Calculated properties

orthorhombic Sb2Se3 (space group Pnma) was studied in r2SCAN+D3(BJ) (remark: without LO-TO splitting), where its top zone-centre optical mode equals 232 1/cm. As measured, it has a highest zone-centre phonon of 213 cm⁻¹ (at 300 K, by Raman spectroscopy, on a single crystal).

Within PET-MAD-S 1.6 (machine-learned potential), KSbSe$_2$ (space group C2/c, #15) (remark: without LO-TO splitting) is found to have a top zone-centre optical mode of 218 1/cm.

wurtzite GaAs (space group P6$_3$mc, #186) (+4.5% shear deformation between [0001] and [11$\bar{2}$0]) was studied in HSE06 (remark: without LO-TO splitting), where its top zone-centre optical mode equals 269 1/cm. As measured, GaAs (P63mc) has a highest zone-centre phonon of 267 cm⁻¹ (nanostructure, Raman scattering at room temperature).

Within MACE-MPA-0 (machine-learned potential), AuCo$_7$ (space group Fm$\bar{3}$m, #225) (remark: without LO-TO splitting) is found to have a top zone-centre optical mode of 258 1/cm.

Within PBEsol, SrBaICl$_3$ (space group R3m, #160) (remark: without LO-TO splitting) is found to have a top zone-centre optical mode of 190 1/cm.

AlCdSbTe (space group R3m, #160) was studied in PET-OMAD-S (machine-learned potential) (remark: without LO-TO splitting), where its top zone-centre optical mode equals 301 1/cm.

Within HSE06, Cu3Au-type Pt$_3$Ti (ε_[111] = +1%, uniaxial) (remark: without LO-TO splitting) is found to have a top zone-centre optical mode of 177 1/cm.

Cd2Zn5O7 (space group R3m) was studied in PBEsol (remark: without LO-TO splitting), where its top zone-centre optical mode equals 566 1/cm.

Within MACE-MPA-0 (machine-learned potential), ScY$_3$Mg$_2$ (space group P4/mmm, #123) (remark: without LO-TO splitting) is found to have a top zone-centre optical mode of 209 1/cm.

BiAl2SbO8 (space group Cmmm) was studied in r2SCAN (remark: without LO-TO splitting), where its top zone-centre optical mode equals 779 1/cm.

Within PET-OMat-S (machine-learned potential), InIr$_2$Y$_2$ (space group Immm, #71) (remark: without LO-TO splitting) is found to have a top zone-centre optical mode of 183 1/cm.

Co$_2$NiSiGe (space group P$\bar{6}$m2, #187) was studied in PET-OMat-S (machine-learned potential) (remark: without LO-TO splitting), where its top zone-centre optical mode equals 457 1/cm.

Within PET-OMAD-S (machine-learned potential), AlYN$_2$ (space group P3m1, #156) (remark: without LO-TO splitting) is found to have a top zone-centre optical mode of 700 1/cm.

InB$_3$As$_4$ (space group R3m, #160) (10 GPa) was studied in r2SCAN (remark: without LO-TO splitting), where its top zone-centre optical mode equals 740 1/cm.

GaAu$_3$Ca$_2$ (space group Pmm2, #25) was studied in HSE06 (remark: without LO-TO splitting), where its top zone-centre optical mode equals 208 1/cm.

Within optPBE-vdW, GeSbS$_3$ (space group R$\bar{3}$, #148) (remark: without LO-TO splitting) is found to have a top zone-centre optical mode of 361 1/cm.

Within HSE06, Ta2Co (space group I4/mcm) (-3% biaxial strain in the (001) plane) (remark: without LO-TO splitting) is found to have a top zone-centre optical mode of 317 1/cm.

Within HSE06, ZrCdGa2 (space group P4/mmm) (remark: without LO-TO splitting) is found to have a top zone-centre optical mode of 214 1/cm.

ZnCaBaSb$_2$ (space group Cmc2$_1$, #36) was studied in PBEsol (remark: without LO-TO splitting), where its top zone-centre optical mode equals 227 1/cm.

AlCo$_3$W$_2$ (space group Cmmm, #65) ((001) biaxial strain, ε = -3.6%) was studied in HSE06 (remark: without LO-TO splitting), where its top zone-centre optical mode equals 494 1/cm.

Within PET-OMat-S (machine-learned potential), PtRh$_2$Sc (space group P4/mmm, #123) (remark: without LO-TO splitting) is found to have a top zone-centre optical mode of 235 1/cm.

GdTeSe$_2$O (space group P4/nmm, #129) (+3.6% shear deformation between [100] and [001]) was studied in PET-OMat-S (machine-learned potential) (remark: without LO-TO splitting), where its top zone-centre optical mode equals 435 1/cm.

Ni$_4$PdMn (space group F$\bar{4}$3m, #216) was studied in PBEsol (remark: without LO-TO splitting), where its top zone-centre optical mode equals 428 1/cm.

Within r2SCAN, CuAg$_2$Mo$_2$ (space group I4mm, #107) (ε_[001] = +2.4%, uniaxial) (remark: without LO-TO splitting) is found to have a top zone-centre optical mode of 213 1/cm.

Ga5Al3N6As2 (space group P3m1) was studied in r2SCAN (remark: without LO-TO splitting), where its top zone-centre optical mode equals 725 1/cm.

Pb$_4$GeSe$_2$Te$_3$ (space group R3m, #160) was studied in r2SCAN (remark: without LO-TO splitting), where its top zone-centre optical mode equals 149 1/cm.

MgCdSnS3 (space group P3m1) (+1% biaxial strain in the (11-20) plane) was studied in PBEsol (remark: without LO-TO splitting), where its top zone-centre optical mode equals 287 1/cm.

Zr$_4$O (space group Pm$\bar{3}$m, #221) was studied in HSE06 (remark: without LO-TO splitting), where its top zone-centre optical mode equals 444 1/cm.

Within r2SCAN, NbRb$_2$SeBr$_3$F$_2$ (space group Fmm2, #42) (remark: without LO-TO splitting) is found to have a top zone-centre optical mode of 617 1/cm.

Within rVV10, LuSbBr6 (space group C2) (remark: without LO-TO splitting) is found to have a top zone-centre optical mode of 181 1/cm.

V2Pd (space group Fd-3m) was studied in PBEsol (remark: without LO-TO splitting), where its top zone-centre optical mode equals 369 1/cm.

Within HSE06+D3(BJ), Nb3Te2 (space group I4/mmm) (+2% biaxial strain in the (001) plane) (remark: without LO-TO splitting) is found to have a top zone-centre optical mode of 291 1/cm.